Calculated properties

Ra$_{2}$ScSbO$_{6}$ [Fm$\bar{3}$m], titanium substitutional on scandium (TiSc), 1-in-4 replacement / r2SCAN+rVV10 / ΔE$_{sub}$ 2.87 eV
Ta$_{3}$VW$_{4}$ [P4/mmm], (110) facet, 6.7 Å thin film / HSE06 hybrid DFT / E$_{vac}$ − E$_{F}$ 4.92 eV
AuSnAs [P3m1], lead substitutional on tin (PbSn), 1-in-9 replacement / HSE06 hybrid DFT / electronic DOS in a window of about ±0.4 eV centered on the Fermi energy 0.420 states/eV per atom
HfCoNiIn [F$\bar{4}$3m], iron substitutional on nickel (FeNi), 1-in-8 replacement / r2SCAN meta-GGA / electronic DOS in a window of about ±0.4 eV centered on the Fermi energy 0.347 states/eV per atom / spin polarisation near the Fermi level 30.69 % / cell spin magnetic moment 14.03 μB / maximum site-projected spin moment 1.576 μB
YIrGe [Pnma], (110) facet, 3.6 Å thin film / r2SCAN+SOC / E$_{vac}$ − E$_{F}$ 3.60 eV
Zr3Ti2Zn [P4/mmm], (110) surface, 8.6 Å film / r2SCAN meta-GGA / electronic DOS in a window of about ±0.2 eV centered on the Fermi energy 1.409 states/eV per atom
DyCuAs$_{2}$ [P4/nmm] / r2SCAN meta-GGA / spin polarisation near the Fermi level -56.93 % / maximum site-projected spin moment 4.750 μB [expt.: ordered moment = 10 μB (ZrCuSi2 type, for Dy, 2.5 K, neutron powder diffraction)]
rock-salt InSe / HSE06 hybrid DFT / electronic DOS in a window of about ±0.4 eV centered on the Fermi energy 0.407 states/eV per atom
SrAgCrTe3 [P21/m], (010) surface, 4.2 Å film / HSE06 hybrid DFT (remark: doubtful: it includes the strain energy of another functional's geometry) / surface energy σ 0.35 J m-2
HfNbTi$_{2}$O$_{8}$ [Cmmm], (100) facet, 9.9 Å thin film / r2SCAN meta-GGA / electronic DOS in a window of about ±0.2 eV centered on the Fermi energy 0.205 states/eV per atom / spin polarisation near the Fermi level 95.73 % / maximum site-projected spin moment 0.517 μB
MnCr3Pt12 [Im-3m] / DFT (PBEsol) / bulk elastic modulus 261 GPa
Y$_{2}$IrNi [Fm$\bar{3}$m], (110) facet, 7.1 Å thin film / DFT (PBEsol) / E$_{vac}$ − E$_{F}$ 3.52 eV
Ge3Si [Pmc21], Al substituting for Ge (site 3 of 3), 1 in 24 / r2SCAN meta-GGA / ΔE$_{sub}$ 0.45 eV
KGaTe$_{2}$ [I$\bar{4}$2d] / DFT-LDA / volume per atom 33.6 A^3/atom
NaAg$_{2}$InCl$_{6}$ [R3] / HSE06 hybrid DFT / formation energy -1.13 eV per atom
Ti5Se4 [I4/m] / HISS / electronic DOS in a window of about ±0.4 eV centered on the Fermi energy 0.477 states/eV per atom
AgTl2CrCl6 [C2/m], (010) surface, 13.8 Å film / HSE06 hybrid DFT / net magnetization 0.30 Bohr magnetons per atom
Zn$_{2}$SnGeN$_{4}$ [Pmn2$_{1}$], sulfur substitutional on nitrogen (SN) (site 1 of 3), 1-in-16 replacement / r2SCAN meta-GGA / a 6.583 Å / lattice constant b 5.784 Å / c 5.407 Å / avg. dopant–NN distance (4 neighbors) 2.355 Å / change in average atomic volume 4.301 %
SbBrCl$_{3}$ [P1], tellurium substitutional on bromine (TeBr) (site 1 of 2), 1-in-6 replacement / HSE06+D3(BJ) / computed HOMO-LUMO energy gap ΔE$_{HL}$ 1.770 eV / cell spin magnetic moment 1 μB / maximum site-projected spin moment 0.394 μB
TiSn3S8 [C2/m] / r2SCAN+rVV10 / a 24.37 Å / lattice constant b 3.599 Å / c 6.296 Å
Zr$_{3}$TaSe$_{8}$, phosphorus substitutional on selenium (PSe) (site 4 of 4) in a sheet, dopant: P, 4.17% / DFT (PBEsol) / electronic DOS in a window of about ±0.4 eV centered on the Fermi energy 0.285 states/eV per atom
Na$_{6}$AsBi [P$\bar{6}$m2], (11$\bar{2}$0) facet, 7.9 Å thin film / r2SCAN meta-GGA / ionization potential (IP) 3.50 eV
In$_{2}$Al$_{2}$N$_{3}$P [Pm], neutral vacancy on the phosphorus sublattice (VP) (next to 1 Al and 3 In), 32-atom simulation cell / r2SCAN meta-GGA / mean outward displacement of first-shell atoms from the defect site -0.315 Å / maximum change in position of a host atom 0.406 Å
SrSnO$_{3}$ [R$\bar{3}$c], silver substitutional on strontium (AgSr), dopant: Ag, 25% / r2SCAN meta-GGA / cell spin magnetic moment 1 μB
CsAgF3 [I4/mcm] / WC (remark: doubtful: it includes the strain energy of another functional's geometry) / formation energy -1.89 eV per atom
VPd$_{3}$Cu$_{2}$ [P4/mmm], (110) facet, 11.6 Å thin film / r2SCAN meta-GGA / E$_{vac}$ − E$_{F}$ 4.76 eV
Sc6P2Te3S [P-1], Se substituting for P, 1 in 6 / DFT-LDA (remark: doubtful: it includes the strain energy of another functional's geometry) / ΔE$_{sub}$ -0.13 eV
Hg6As3PCl4 [P1] / r2SCAN+D3(BJ) / volume per atom 28.2 A^3/atom
ZrPtZn2 [F-43m] / r2SCAN meta-GGA / electronic DOS in a window of about ±0.2 eV centered on the Fermi energy 0.383 states/eV per atom / Fermi velocity averaged over the Fermi surface 3.757 10⁵ m/s
ScPt$_{2}$Zn$_{2}$Ga$_{2}$ [R$\bar{3}$m] / DFT-LDA / electronic DOS in a window of about ±0.2 eV centered on the Fermi energy 0.459 states/eV per atom
TaNiGe [Pnma], (100) surface, 6.2 Å film / r2SCAN meta-GGA / surface energy σ 2.81 J m-2
Ti$_{8}$C$_{2}$N [C2/m], (001) facet, 4.5 Å thin film / DFT (PBEsol) / computed E$_{gap}$ 0.00 eV